As measured, Ir (Fm-3m) has a bulk modulus of 370.37 GPa (cubic, 298 K).
Q: What does PET-OMAD-S (machine-learned potential) give for fcc Ir (Fm-3m, cubic)?
A: The K0 is 386 GPa.

Q: What does EAM (force field) give for TiCuAl (I4mm, tetragonal) (remark: doubtful: it relaxed to a cell whose proportions differ from the given one's by over 8%)?
A: The K0 is 80 GPa.

Experiment gives HfC (Fm-3m) a bulk modulus of 242 GPa (room-temperature experiment of Brown et al. 1966).
Q: What does PBEsol give for rock-salt HfC?
A: The K0 is 255 GPa.

Q: What does PET-OMAD-S (machine-learned potential) give for Nb3V (Fm-3m, cubic)?
A: The K0 is 148 GPa.

In experiments on CaS (Fm-3m), the bulk modulus is 64 GPa (high-pressure equation of state).
Task: estimate the PBEsol result for rock-salt CaS (Fm-3m, cubic).
Answer: K0 62 GPa

Task: estimate the PET-OMAD-S (machine-learned potential) result for CaAuBi (F-43m, cubic).
Answer: K0 54 GPa

Q: What does PET-MAD-S 1.6 (machine-learned potential) give for Ti3WAl2C2 (P3m1, trigonal)?
A: The K0 is 148 GPa.

Q: What does PBEsol give for TiTaMoAl5 (P4/mmm, tetragonal)?
A: The K0 is 138 GPa.

In the lab, MgTiO3 (R-3) shows a bulk modulus of 161 GPa (single crystal, high-pressure single-crystal X-ray diffraction).
Q: What does PBEsol give for geikielite (MgTiO3) (R-3, rhombohedral) (at 7.5 GPa)?
A: The K0 is 207 GPa.

Q: What does PBEsol give for WMoGe2Si2 (P4mm)?
A: The K0 is 205 GPa.

In the lab, LiBr (Fm-3m) shows a bulk modulus of 23.8 GPa.
Q: What does PBEsol give for B1 LiBr?
A: The K0 is 29 GPa.

Q: What does PBEsol give for ZnSiN2 (R3m, rhombohedral) (+3% biaxial strain in the (11-20) plane)?
A: The K0 is 142 GPa.

Experimentally, unstrained InP (F-43m) has a bulk modulus of 71 GPa (from measured elastic constants).
Task: estimate the PBEsol result for zinc-blende InP (F-43m, cubic) (-2.4% uniaxial strain along [110]).
Answer: K0 70 GPa

Experiment gives PbSe (Fm-3m) a bulk modulus of 50 GPa.
Task: estimate the PBEsol result for rock-salt PbSe (Fm-3m, cubic).
Answer: K0 54 GPa

Q: What does PBEsol give for TiSiCN (P4/mmm, tetragonal)?
A: The K0 is 228 GPa.

Q: What does PBEsol give for SbI (P63/mmc, hexagonal)?
A: The K0 is 48 GPa.